Benchmark for Mo5Ge3 (I4/mcm)

Lattice constant c: calculated: DFT-PBE 4.994 Å; DFT-PBEsol 4.94 Å; DFT (r2SCAN) 4.958 Å | experiment: 4.965 Å (single crystal, single-crystal diffraction); 4.973 Å (W5Si3 type)
Band gap: calculated: DFT (LDA) 0.00 eV; revPBE 0.00 eV; HISS 0.00 eV; HSEsol 0.00 eV; PBEsol+DMFT 0.00 eV; DFT-PBE 0.00 eV; DFT-PBEsol 0.00 eV; hybrid DFT (HSE06) 0.00 eV; vdW-DF3-opt2 0.00 eV; r²SCAN+rVV10 0.00 eV; r²SCAN+SOC 0.00 eV; DFT (r2SCAN) 0.00 eV; PW91 0.00 eV; MS-B86bl 0.00 eV | experiment: 0 eV (metallic, no gap)
Lattice constant a: calculated: DFT (r2SCAN) 9.847 Å; DFT-PBEsol 9.799 Å; DFT-PBE 9.887 Å | experiment: 9.837 Å (W5Si3 type)